GGA-PBEsol gives LaTeF (R$\bar{3}$m) a mean atomic volume of 28 Å^3/atom.
r2SCAN+rVV10 predicts that GeBi$_2$Te$_4$ (R$\bar{3}$m) (uniaxially strained by -2.4% along [1$\bar{1}$00]) has a mean atomic volume of 32 Å^3/atom. In the lab, unstrained GeBi2Te4 (R-3m) shows a volume of 29.61 Å³/atom (diffraction).
r²SCAN gives Ba$_2$Zn$_2$SiGe (P$\bar{6}$m2) a mean atomic volume of 27 Å^3/atom.
GGA-PBEsol gives Rb$_2$CdO$_2$ (Ibam) a mean atomic volume of 21 Å^3/atom.
GGA-PBEsol predicts that Rb$_2$MgZn$_2$Se$_4$ (C2/m) has a mean atomic volume of 26 Å^3/atom.
optB86b-vdW gives CaIrZn (Imma) a mean atomic volume of 18 Å^3/atom.
r²SCAN gives Ba$_4$CoCuO$_6$ (C2/m) a mean atomic volume of 17 Å^3/atom.
SevenNet-0 (machine-learned potential) gives Cd4Zn2Se5Te (P3m1) (at 0.5 GPa) a mean atomic volume of 28 Å^3/atom.